Simulation summary

Calculations on C6H12S2 (space group P-1) (at 1.5 GPa) with r²SCAN+D3(BJ) yield a volume of 9 Å³ per atom.
Calculations on Ca2Co3Cd (space group R-3m) with r²SCAN+rVV10 yield a volume of 18 Å³ per atom.
With DFT-r2SCAN, we obtain for AuAgSn4 (space group Imma) a volume of 25 Å³ per atom.
With DFT-PBEsol, we obtain for In2TaNbO8 (space group P2) (+2.4% biaxial strain in the (010) plane) a volume of 12 Å³ per atom.
With DFT-PBEsol, we obtain for Mg2GePbP4 (space group I-4) a volume of 24 Å³ per atom.
With PET-OMAD-S (machine-learned potential), we obtain for γ-MoC (space group P-6m2) a volume of 10 Å³ per atom.
Calculations on Sb3Al5N7P (space group P3m1) with DFT-r2SCAN yield a volume of 14 Å³ per atom.
With vdW-DF2, we obtain for Pb3Sn2HgSe6 (space group C2/m) a volume of 32 Å³ per atom.
Calculations on LaAg4Al2 (space group I4/mmm) with DFT-PBEsol yield a volume of 19 Å³ per atom.
With PET-OMat-S (machine-learned potential), we obtain for Sr3Ru2Se7 (space group I4/mmm) a volume of 25 Å³ per atom.
Experiment gives AgCNS (Pnnm) a volume of 20.16 Å³/atom (diffraction). Calculations on orthorhombic AgCNS with DFT-PBEsol yield a volume of 20 Å³ per atom.
With DFT (LDA), we obtain for α-krypton difluoride a volume of 16 Å³ per atom.
With DFT-r2SCAN, we obtain for ordered Sn0.5Si0.5C6 (space group R3m) a volume of 8 Å³ per atom.
With PET-OMat-S (machine-learned potential), we obtain for La7YO12 (space group Pm) (-1.6% biaxial strain in the (001) plane) a volume of 15 Å³ per atom.
Calculations on AgCu8 (space group R-3) with GFN1-xTB (tight binding) yield a volume of 15 Å³ per atom.
Calculations on FeCoPd4Pt10 (space group C2/m) with EAM (force field) yield a volume of 15 Å³ per atom.